DFT (PBEsol) run on AgSb in P6_3/mmc, No. 194 finished: D_calc = 8.315 g/cm3, nearest-neighbor distance averaged over all atoms = 2.820 Å, a-axis length = 4.380 Å, c-axis length = 5.519 Å, ⟨d⟩ from the Ag site to its 8 NNs = 2.851 Å
DFT (PBEsol) run on Ba2SnGeF12 in C2/m finished: D_calc = 4.988 g/cm3, nearest-neighbor distance averaged over all atoms = 2.006 Å, a-axis length = 6.456 Å, b lattice parameter = 7.435 Å, c-axis length = 9.856 Å, angle β between the conventional lattice vectors a and c = 102.4 °
DFT (PBEsol) run on PbSi5C6 in P3m1, No. 156 finished: D_calc = 5.061 g/cm3, nearest-neighbor distance averaged over all atoms = 1.900 Å, a-axis length = 3.176 Å, c-axis length = 15.76 Å, ⟨d⟩ from the Pb site to its 4 NNs = 2.162 Å
rev-vdW-DF2 run on CdSn5O6 in P4mm, No. 99 finished: D_calc = 6.141 g/cm3, nearest-neighbor distance averaged over all atoms = 2.233 Å, a-axis length = 3.898 Å, c-axis length = 14.27 Å, ⟨d⟩ from the Cd site to its 4 NNs = 2.197 Å
DFT (PBEsol) run on Mg2CuZnS4 in P4mm finished: D_calc = 3.930 g/cm3, nearest-neighbor distance averaged over all atoms = 2.457 Å, a-axis length = 3.579 Å, c-axis length = 10.09 Å, ⟨d⟩ from the Cu site to its 6 NNs = 2.496 Å
DFT (PBE) run on ScAlN2 in P3m1 finished: D_calc = 3.304 g/cm3, nearest-neighbor distance averaged over all atoms = 1.953 Å, a-axis length = 3.341 Å, c-axis length = 5.198 Å, ⟨d⟩ from the Sc site to its 4 NNs = 2.065 Å
DFT (PBEsol) run on BAlSbAs in Cm, No. 8 finished: D_calc = 4.759 g/cm3, nearest-neighbor distance averaged over all atoms = 2.249 Å, a-axis length = 12.73 Å, b lattice parameter = 7.663 Å, c-axis length = 9.192 Å, angle β between the conventional lattice vectors a and c = 133.1 °
DFT (PBEsol) run on beta-quartz GeO2 finished: D_calc = 3.463 g/cm3, a-axis length = 5.408 Å; vs experimental value: GeO2 (α, tetragonal, P42/mnm): density = 6.239 g/cm³ (293 K)
DFT (PBEsol) run on RuO2 in I4_1/amd, No. 141 finished: D_calc = 6.248 g/cm3, nearest-neighbor distance averaged over all atoms = 1.958 Å, a-axis length = 3.803 Å, c-axis length = 9.782 Å, ⟨d⟩ from the Ru site to its 6 NNs = 1.965 Å; vs experimental value: RuO2 (tetragonal, P42/mnm): density = 6.97 g/cm³ (relative density)
DFT (PBE) run on NbVO4 in Cmmm, No. 65 finished: D_calc = 5.158 g/cm3, nearest-neighbor distance averaged over all atoms = 2.000 Å, a-axis length = 6.624 Å, b lattice parameter = 6.730 Å, c-axis length = 3.002 Å, ⟨d⟩ from the V site to its 6 NNs = 2.001 Å
r2SCAN meta-GGA run on TaN in P63/mmc finished: D_calc = 14.99 g/cm3, nearest-neighbor distance averaged over all atoms = 2.235 Å, a-axis length = 2.906 Å, c-axis length = 5.902 Å, ⟨d⟩ from the Ta site to its 6 NNs = 2.235 Å; vs experimental value: a = 3.048, c = 4.918 Å (diffraction); TaN (hexagonal, P-62m): density = 14.36 g/cm³ (theoretical density)
DFT (PBE) run on Sn2FeNbO6 in Amm2, No. 38 finished: D_calc = 5.722 g/cm3, nearest-neighbor distance averaged over all atoms = 1.960 Å, a-axis length = 7.816 Å, b lattice parameter = 5.886 Å, c-axis length = 6.082 Å, ⟨d⟩ from the Sn site to its 12 NNs = 2.932 Å
DFT-LDA run on GeBi2Se2Te2 in Imm2, No. 44 finished: D_calc = 7.301 g/cm3, nearest-neighbor distance averaged over all atoms = 2.769 Å, a-axis length = 5.877 Å, b lattice parameter = 5.949 Å, c-axis length = 11.76 Å, avg. 1NN shell distance (Bi site) = 2.949 Å
DFT-LDA run on Zn6S3SeTe2 in P3m1, No. 156 finished: D_calc = 5.267 g/cm3, nearest-neighbor distance averaged over all atoms = 2.357 Å, a-axis length = 3.929 Å, c-axis length = 19.40 Å, ⟨d⟩ from the Zn site to its 4 NNs = 2.417 Å
DFT (PBEsol) run on GaScO3 in Cm, No. 8 finished: D_calc = 4.614 g/cm3, nearest-neighbor distance averaged over all atoms = 1.922 Å, a-axis length = 12.66 Å, b lattice parameter = 3.168 Å, c-axis length = 6.037 Å, angle β between the conventional lattice vectors a and c = 104.8 °
DFT (PBEsol) run on RuMnAl2 in P4/mmm, No. 123 finished: D_calc = 6.681 g/cm3, nearest-neighbor distance averaged over all atoms = 2.553 Å, a-axis length = 2.965 Å, c-axis length = 5.937 Å, ⟨d⟩ from the Mn site to its 8 NNs = 2.601 Å
DFT-LDA run on NaLuS2 in R-3m, No. 166 finished: D_calc = 5.360 g/cm3, nearest-neighbor distance averaged over all atoms = 2.686 Å, a-axis length = 3.810 Å, c-axis length = 19.38 Å, ⟨d⟩ from the Lu site to its 6 NNs = 2.641 Å; vs experimental value: a = 3.887, c = 19.706 Å (293 K, diffraction)
r2SCAN meta-GGA run on NaCu4Se3 in P4/mmm, No. 123 finished: D_calc = 5.842 g/cm3, nearest-neighbor distance averaged over all atoms = 2.539 Å, a-axis length = 3.880 Å, ⟨d⟩ from the Na site to its 8 NNs = 3.265 Å
r²SCAN+rVV10 run on ordered W0.5Mo0.5S2 in P-6m2, No. 187 finished: D_calc = 6.239 g/cm3, nearest-neighbor distance averaged over all atoms = 2.406 Å, a-axis length = 3.174 Å, c-axis length = 12.45 Å, ⟨d⟩ from the S site to its 3 NNs = 2.406 Å
DFT (PBE) run on GeSc2S2Te2 in I-4m2, No. 119 finished: D_calc = 4.606 g/cm3, nearest-neighbor distance averaged over all atoms = 2.700 Å, a-axis length = 5.750 Å, c-axis length = 10.51 Å, ⟨d⟩ from the Sc site to its 6 NNs = 2.820 Å
DFT (PBEsol) run on AlAsO4 in I-4, No. 82 finished: D_calc = 2.776 g/cm3, nearest-neighbor distance averaged over all atoms = 1.706 Å, a-axis length = 5.122 Å, c-axis length = 7.566 Å, ⟨d⟩ from the As site to its 4 NNs = 1.696 Å; vs experimental value: AlAsO4 (trigonal, P3121): density = 3.359 g/cm³
DFT (PBE) run on TaVSe5 in I4mm, No. 107 finished: D_calc = 3.931 g/cm3, nearest-neighbor distance averaged over all atoms = 2.375 Å, a-axis length = 6.662 Å, c-axis length = 11.93 Å, ⟨d⟩ from the Se site to its 2 NNs = 2.422 Å
DFT (PBEsol) run on Pd2AuAg in Pmm2, No. 25 finished: D_calc = 13.75 g/cm3, nearest-neighbor distance averaged over all atoms = 2.786 Å, a-axis length = 2.787 Å, b lattice parameter = 4.637 Å, c-axis length = 4.837 Å, ⟨d⟩ from the Pd site to its 12 NNs = 2.806 Å
DFT (PBEsol) run on double perovskite Ba2MgWO6 in Fm-3m, +1.6% biaxial strain in the (001) plane finished: D_calc = 7.170 g/cm3, nearest-neighbor distance averaged over all atoms = 2.134 Å, minimum distance from W to its nearest neighbors = 1.927 Å, longest W bond length in the first coordination shell = 1.944 Å, out-of-plane strain ε_⊥ for the (001) orientation = -1.216 %
DFT (PBEsol) run on PbSnO2Te in I4mm, No. 107 finished: D_calc = 8.363 g/cm3, nearest-neighbor distance averaged over all atoms = 2.425 Å, a-axis length = 3.785 Å, c-axis length = 13.46 Å, ⟨d⟩ from the Te site to its 12 NNs = 3.447 Å
DFT (PBEsol) run on ordered Si0.5Sn0.5 in R3m, No. 160 finished: D_calc = 4.530 g/cm3, nearest-neighbor distance averaged over all atoms = 2.592 Å, a-axis length = 4.235 Å, c-axis length = 93.56 Å, ⟨d⟩ from the Sn site to its 4 NNs = 2.595 Å
DFT (PBE) run on tetrataenite (FeNi) finished: D_calc = 8.362 g/cm3, nearest-neighbor distance averaged over all atoms = 2.520 Å, a-axis length = 2.520 Å, c-axis length = 3.581 Å, shortest Ni nearest-neighbor distance = 2.520 Å; vs experimental value: a = 2.533, c = 3.582 Å (tetrataenite, tetraauricupride type, primitive tetragonal cell, Z=1); FeNi (tetrataenite, P4/mmm): density = 8.275 g/cm³ (calculated from cell)
DFT (PBEsol) run on ordered Sn0.25Si0.75O2 in P2/m, No. 10 finished: D_calc = 5.159 g/cm3, nearest-neighbor distance averaged over all atoms = 1.812 Å, a-axis length = 4.310 Å, b lattice parameter = 2.816 Å, c-axis length = 8.775 Å, angle β between the conventional lattice vectors a and c = 90.30 °
DFT (PBEsol) run on Cs2NbF6 in P-3m1, No. 164 finished: D_calc = 4.626 g/cm3, a-axis length = 6.284 Å, c-axis length = 4.961 Å; vs experimental value: a = 6.366, c = 5.001 Å (293 K, diffraction)
DFT (PBEsol) run on LuCuNI in P3m1, No. 156 finished: D_calc = 8.145 g/cm3, nearest-neighbor distance averaged over all atoms = 2.157 Å, a-axis length = 3.717 Å, c-axis length = 6.465 Å, avg. 1NN shell distance (N site) = 1.858 Å
DFT (PBE) run on HgMg2SeTe2 in I-4m2, No. 119 finished: D_calc = 4.970 g/cm3, nearest-neighbor distance averaged over all atoms = 2.732 Å, a-axis length = 4.550 Å, c-axis length = 18.83 Å, ⟨d⟩ from the Mg site to its 4 NNs = 2.722 Å
DFT (PBEsol) run on HfSn3O8 in R-3m, No. 166 finished: D_calc = 8.411 g/cm3, nearest-neighbor distance averaged over all atoms = 2.181 Å, a-axis length = 3.539 Å, c-axis length = 36.18 Å, ⟨d⟩ from the Sn site to its 8 NNs = 2.201 Å